Calculated properties

MgTe in R-3m, sheet, 2 layers / HSE12 / calculated smallest valence-to-conduction band gap at the same k-point 3.895 eV [experiment: bulk MgTe (F-43m): band gap = 3.5 eV (quoted in the Experimental column of Table 1)]
AgMnO4(010) surface in P21/c, 8.3 Å film / HSE12s / calculated smallest valence-to-conduction band gap at the same k-point 1.758 eV
full-Heusler Ba2AuSb(110) surface, 8.6 Å film / HSE06 / calculated smallest valence-to-conduction band gap at the same k-point 0.781 eV
Sc2Zn2O5 in P-3m1 / HISS / calculated smallest valence-to-conduction band gap at the same k-point 5.293 eV
KNa2P, (110) film, about 8 Å thick (on the ordered crystal's own axes) / HSE12 / calculated smallest valence-to-conduction band gap at the same k-point 0.800 eV
KScSe2(11-20) surface in R-3m, 7.9 Å film / HISS / calculated smallest valence-to-conduction band gap at the same k-point 3.198 eV
Hg5SeTe4(100) surface in I-4, 20.3 Å film / HSE06 / calculated smallest valence-to-conduction band gap at the same k-point 0.927 eV
Cd2HgTe3 in Cc / r²SCAN / calculated smallest valence-to-conduction band gap at the same k-point 0.582 eV